Calculated properties

Formula & Symmetry & System & Method & Remark & Result & experiment \\
\hline
Li8Hf7N12 & C2/m & (001) surface & r2SCAN & - & ionisation energy 2.22 eV & - \\
Ag15CdMnIn15Se16S16 & P2 & - & r²SCAN+rVV10 & the magnetic order is undecided & largest local moment 4.22 Bohr magnetons; saturation magnetization 0.04 T; energetic preference for ferromagnetism over the lowest-lying alternative ordering 0.0 meV per magnetic atom & - \\
Th7Sc3Pt7Au3Pb7Sn3 & R3m & - & r²SCAN+rVV10 & - & calculated density 11.99 g/cm3; formation energy with respect to competing phases 36 meV/atom; cohesive energy per atom 5.71 eV/atom & - \\
La2SnO2S3(011) surface & Pnma & - & r²SCAN+rVV10 & - & ionisation energy 5.16 eV & - \\
wurtzite GaAs & P63mc & - & r2SCAN & - & calculated density 5.28 g/cm3; formation energy with respect to competing phases 11 meV/atom; cohesive energy per atom 3.30 eV/atom & GaAs (zincblende, F-43m): density 5.316 g/cm³ (300 K), cohesive energy 3.3 eV per atom \\
In4Se5S & I-4m2 & - & HSE06 & - & theoretical direct gap Eg^dir 1.19 eV & - \\
PdGe11O24 & C2 & gap: own, wavelength: 589, thickness: 500 & r²SCAN with independent particles and r²SCANh's gap, where absorption reaches 1 per μm & by direct transitions alone, 0.12 eV above the indirect gap & photon energy at which the absorption coefficient reaches 1 μm⁻¹ 3.37 eV & - \\
beta-GaS & P63/mmc & - & r2SCAN & - & modulus of rigidity (G) 17 GPa; Young modulus 42 GPa & - \\
BaMg3GaAlGe2O10Cl2 & P21 & - & HSE06 & - & mean atomic volume 13.8 Å3/atom & - \\
Na2Ba4C12H7 & P3m1 & - & r²SCAN+rVV10 & - & formation energy -0.29 eV/atom & - \\
Ba5SiB2N6 & Imm2 & (010) surface & r²SCAN+rVV10 & - & ionisation energy 2.00 eV & - \\
K2ZnZrS4 & Cm & - & HSE06 & - & theoretical energy gap 1.91 eV & - \\
KGd3O2NI3 & Fmmm & - & an estimate of Ce³⁺'s light (PBEsol ΔSCF and a learned potential's force constants) & - & estimated Stokes shift of the Ce³⁺ emission 0.36 eV; predicted full width at half maximum of each of the two Ce³⁺ emission sub-bands at 300 K 264 meV & - \\
Li3GaO3 & R-3 & - & r²SCAN+rVV10 & - & net magnetic moment μ 0.00 μB per atom & - \\
In5As2PSe3 & Pmm2 & - & HSEsol & - & theoretical energy gap 0.92 eV & - \\
TiV2O7 & Pa-3 & - & derived from HSE06, and from the study of self-trapping (r²SCAN, with the carrier's self-interaction removed), with any spin-orbit correction & - & theoretical band gap (including any spin-orbit correction) minus the self-trapped hole level depth 2.21 eV & - \\
Ba3TiSnS7(11-21) surface & P63 & - & r2SCAN & - & γ_surf 0.52 J/m2 & - \\
Mn2C(111) surface & Pbcn & - & r2SCAN & - & γ_surf 1.90 J/m2 & - \\
Ag16In16PSe15S15At & P1 & - & HSEsol & - & theoretical energy gap 0.86 eV & - \\
Sc2HfGa & P-3m1 & - & r2SCAN & - & bulk elastic modulus 83 GPa & - \\
Ni8Cu3ZnGa2Ge5 & Amm2 & - & r2SCAN & - & calculated density 8.22 g/cm3; formation energy with respect to competing phases 87 meV/atom; cohesive energy per atom 4.14 eV/atom; electronic density of states at the Fermi level N(EF) 0.42 per eV per atom & - \\
Pt8Al(411) surface & I4/mmm & - & r2SCAN & - & workfunction 5.38 eV & - \\
Sr3C4Te & C2/m & - & r2SCAN & - & net magnetic moment μ 0.00 μB per atom & - \\
NiIrGe3 & Pnma & - & r2SCAN & - & formation energy -0.22 eV/atom & - \\
Mn4Al5Si3 & Cm & - & r2SCAN & - & bulk elastic modulus 172 GPa & - \\
Nd2WO6(116) surface & I41/acd & - & r2SCAN & 4f levels left out & ionisation energy 6.47 eV & - \\
Al2CS(112) surface & P-4m2 & - & r2SCAN & - & γ_surf 1.46 J/m2 & - \\
C53O & R3m & - & HSE06 & - & theoretical energy gap 0.73 eV & - \\
Ti8Ge16O47Te & P1 & - & HSE06 & - & mean atomic volume 13.1 Å3/atom & - \\
YThO3I & P4/nmm & - & HSE06 & - & theoretical energy gap 4.37 eV & - \\
RbTbS2 & R-3m & - & r2SCAN & - & formation energy -2.16 eV/atom & - \\
Li2SnTeO6 & Pnn2 & - & r²SCAN+rVV10 & - & theoretical direct gap Eg^dir 3.12 eV & band gap 4.0 eV \\